Q: What does PET-OMat-S (machine-learned potential) give for GeRu$_4$Si$_3$ (R3, #146)?
A: The volume per atom is 14 Å³/atom.

In the lab, Ge (Fd-3m) shows a volume of 22.64 Å³/atom (298 K, diffraction).
Task: estimate the LDA result for diamond-cubic Ge (Fd-3m).
Answer: volume per atom 22 Å³/atom